[HSE06] SnGe2Se3 (space group P3m1): calculated least direct gap = 0.48 eV, calculated band gap with spin-orbit coupling = 0.40 eV, calculated least direct gap with spin-orbit coupling = 0.46 eV
[HSE06] FeGeSbO6 (space group P42nm): calculated least direct gap = 3.50 eV, calculated band gap with spin-orbit coupling = 3.50 eV
[HSE06] Na2Mn2GeS6 (space group C2/m): calculated least direct gap = 1.83 eV
[HSE06] SrFeF6 (space group P-1): calculated least direct gap = 2.09 eV
[HSE06] LiGaThCl6 (space group P-31c): calculated least direct gap = 4.69 eV, calculated band gap with spin-orbit coupling = 4.45 eV, calculated least direct gap with spin-orbit coupling = 4.66 eV
[HSE06] CaZnAs (space group C2/m): calculated least direct gap = 0.95 eV, calculated band gap with spin-orbit coupling = 0.26 eV
[HSE06] Na2CeI6 (space group R-3): calculated least direct gap = 2.05 eV, calculated band gap with spin-orbit coupling = 1.63 eV, calculated least direct gap with spin-orbit coupling = 1.80 eV
[HSE06] Mn3In2Cl8 (space group C2/m): calculated least direct gap = 4.24 eV
[HSE06] PdRuBr6 (space group C2/m): calculated least direct gap = 1.54 eV
[HSE06] AgZrGe2O7 (space group C2): calculated least direct gap = 2.21 eV
[HSE06] RbPbCoCl5 (space group C2/c): calculated least direct gap = 4.01 eV, calculated band gap with spin-orbit coupling = 3.86 eV
[HSE06] Tm2O3 (space group C2/m) (remark: 4f levels left out): calculated least direct gap = 5.95 eV [observed: Tm2O3 (Ia-3): band gap = 5.4 eV (optical edge)]